Simulation summary

Q: What does MACE-MPA-0 (machine-learned potential) give for LiCdGa2 in P2/m?
A: The volume is 18.5 Å³/atom.

Q: What does DFT-LDA give for Ni4CuSn5 in P4/m?
A: The volume is 15.7 Å³/atom.

Task: estimate the MACE-MPA-0 (machine-learned potential) result for rhombohedral Cd2 Se1 Te1 in No. 166.
Answer: volume 26.3 Å³/atom

Task: estimate the GGA-PBEsol result for monoclinic C4 Ge4 Pb3 Si5 in No. 6.
Answer: volume 17.4 Å³/atom

Q: What does GFN1-xTB (tight binding) give for tetragonal Ge1 Pb1 Si14 in No. 111?
A: The volume is 23.1 Å³/atom.

Task: estimate the GGA-PBE result for K2TeBr6 in P4/mnc.
Answer: volume 36.6 Å³/atom
As measured, K2TeBr6 (Fm-3m) has a volume of 34.47 Å³/atom (diffraction).

Task: estimate the MACE-MPA-0 (machine-learned potential) result for rhombohedral Li4 P2 Sr1 in No. 166.
Answer: volume 17.9 Å³/atom

Q: What does SevenNet-l3i5 (machine-learned potential) give for gamma′-Fe4C in Pm-3m?
A: The volume is 10.7 Å³/atom.